Crystal	Space group	Case	Functional	Remark	Result	measured
tetragonal PbTiO3	P4mm	at 8 GPa	PBE	-	cell parameter a 3.893 Å; lattice constant c 4.018 Å; density 8.265 g/cm^3; avg. NN distance r<sub>NN</sub> 2.023 Å; shortest bond length from Ti to its first coordination sphere 1.811 Å; maximum first-shell Ti–neighbour separation r<sub>max</sub> 1.811 Å	PbTiO3 (P4mm) at ambient pressure: density = 7.78 g/cm³ (ceramic); PbTiO3 (tetragonal, P4mm) at ambient pressure: a = 3.904, c = 4.151 Å
BiSbS<sub>3</sub>	-	sheet, -1.6% biaxial strain in its plane	PBE	-	avg. NN distance r<sub>NN</sub> 2.741 Å; thickness between the outermost atoms 6.691 Å; shortest bond length from Bi to its first coordination sphere 2.724 Å; maximum first-shell Bi–neighbour separation r<sub>max</sub> 2.978 Å	-
hexagonal Sc<sub>2</sub>YAlO<sub>6</sub>	P-6m2, #187	-	r2SCAN	-	atomic volume 12.3 Å³ per atom	-
orthorhombic NaSrTa<sub>2</sub>O<sub>6</sub>	Cmmm, #65	-	PBE	-	electronic DOS in a window of about ±0.2 eV centered on the Fermi energy 0.176 states/eV per atom	-
TaMoIr3Co3	Pm	-	PBE	-	calculated E<sub>g</sub> 0.00 eV	-
monoclinic Ga<sub>2</sub>NAs	Cm, #8	-1% biaxial strain in the (001) plane	r2SCAN	-	electronic DOS in a window of about ±0.4 eV centered on the Fermi energy 0.057 states/eV per atom; energy difference ΔE with respect to the unstrained lattice 2.052 meV/atom; average of the two in-plane principal stresses (tension taken as positive) -1.947 GPa	-
Sr2Cl2BrI	R3m	-	PBEsol	-	orientationally averaged effective hole mass (harmonic average) 1.509 mₑ	-
rhombohedral Sc<sub>2</sub>Pt<sub>8</sub>GaSb	R3m, #160	-	PBEsol	-	cell parameter a 5.260 Å; lattice constant c 26.09 Å; density 14.68 g/cm^3; avg. NN distance r<sub>NN</sub> 2.696 Å; shortest bond length from Sc to its first coordination sphere 2.826 Å; maximum first-shell Sc–neighbour separation r<sub>max</sub> 3.529 Å	-
tetragonal Y<sub>2</sub>Sc<sub>2</sub>InN<sub>5</sub>	I4/mmm, #139	-	PBE	-	calculated E<sub>g</sub>^dir 0.276 eV	-
cubic TiOs	Pm-3m, #221	on the lattice of HfOs	r2SCAN	-	electronic DOS in a window of about ±0.2 eV centered on the Fermi energy 0.168 states/eV per atom	-
Ag2TaNbO6	R3	-	MACE-MPA-0 (machine-learned potential)	-	atomic volume 12.7 Å³ per atom	-
tetragonal MgCuPBr	P4/mmm, #123	-	PET-OMat-S (machine-learned potential)	-	atomic volume 18.7 Å³ per atom	-
gallium monophosphide	-	-	GW (G0W0@PBE)	-	calculated E<sub>g</sub>^dir 2.578 eV	smallest direct gap = 2.78 eV (E0 end point of the alloy series)
rhombohedral Co<sub>3</sub>PtNi<sub>3</sub>	R3m, #160	+2% uniaxial strain along [0001]	PBE	-	calculated E<sub>g</sub> 0.00 eV	-
α-LiFeO2-type lithium indate	-	-	PBEsol	without LO-TO splitting	highest-frequency Γ mode without LO–TO splitting 544 cm^-1	-
monoclinic In<sub>4</sub>NPAs<sub>2</sub>	Cm, #8	-	PBE	-	energy relative to the Pm ordering with 62% unlike pairs 14.80 meV/atom	-
GeSb<sub>2</sub>S<sub>4</sub>	-	sheet, +0.5% biaxial strain in its plane	PBEsol	doubtful	ionization potential 5.08 eV	-
cubic MgCu<sub>2</sub>	Fd-3m, #227	-	r2SCAN	-	electronic DOS in a window of about ±0.2 eV centered on the Fermi energy 0.404 states/eV per atom	-
cubic TiCoPdSn	F-43m, #216	at 15 GPa	PBE+SOC	-	electronic DOS in a window of about ±0.2 eV centered on the Fermi energy 0.899 states/eV per atom; average v<sub>F</sub> 2.334 10⁵ m/s	-
cubic Ca<sub>2</sub>AuAs	Fm-3m, #225	+3% biaxial strain in the (110) plane, other dimensions held	PBEsol	without LO-TO splitting	highest-frequency Γ mode without LO–TO splitting 185 cm^-1	-
orthorhombic dicalcium silicide	-	-1% uniaxial strain along [010]	SevenNet-0+D3(BJ) (machine-learned potential)	-	atomic volume 26.3 Å³ per atom	-
Mg2EuPd9	R-3m	-	PBE+U	-	cell parameter a 5.337 Å; lattice constant c 26.31 Å	-
tetragonal TiCrN<sub>2</sub>	P4/mmm, #123	-	PBEsol	-	atomic volume 8.9 Å³ per atom	-
Tl2TeCl6	Fm-3m	-	LDA	-	atomic volume 25.4 Å³ per atom	volume = 28.68 Å³/atom (diffraction)
orthorhombic AlB<sub>6</sub>N<sub>6</sub>As	Fmm2, #42	-	r2SCAN+D3(BJ)	-	electronic DOS in a window of about ±0.4 eV centered on the Fermi energy 0.078 states/eV per atom	-
monoclinic Ru<sub>2</sub>PtCoSi<sub>4</sub>	Pm, #6	-	PBEsol	-	magnetic moment 0.04 Bohr magnetons per atom	-
monoclinic ordered PbSe<sub>0.5</sub>Te<sub>0.5</sub>	C2/m, #12	-	rev-vdW-DF2	-	cell parameter a 12.38 Å; unit-cell edge length b 4.400 Å; lattice constant c 9.214 Å; density 8.221 g/cm^3; avg. NN distance r<sub>NN</sub> 2.949 Å; angle between the a and c axes of the conventional cell 90.71 °	-
InB5N2Sb4	P3m1	-	PBEsol	-	electronic DOS in a window of about ±0.4 eV centered on the Fermi energy 0.153 states/eV per atom	-
monoclinic Ta<sub>3</sub>Nb<sub>4</sub>VN<sub>8</sub>	Cm, #8	-	SevenNet-l3i5 (machine-learned potential)	-	enthalpy of formation -1.09 eV atom⁻¹	-
cubic Al<sub>3</sub>S<sub>4</sub>	Fd-3m, #227	+3.38% shear strain between [001] and [110]	PET-MAD-S 1.6 (machine-learned potential)	-	energy difference ΔE with respect to the unstrained lattice 2.955 meV/atom; shear stress component 1.524 GPa	-
orthorhombic MnVO<sub>4</sub>	Cmmm, #65	-1% biaxial strain in the (001) plane	PET-OMat-S (machine-learned potential)	-	atomic volume 9.9 Å³ per atom	-
Ni6BSn2	P-62m	-	rVV10	-	calculated E<sub>g</sub> 0.00 eV	-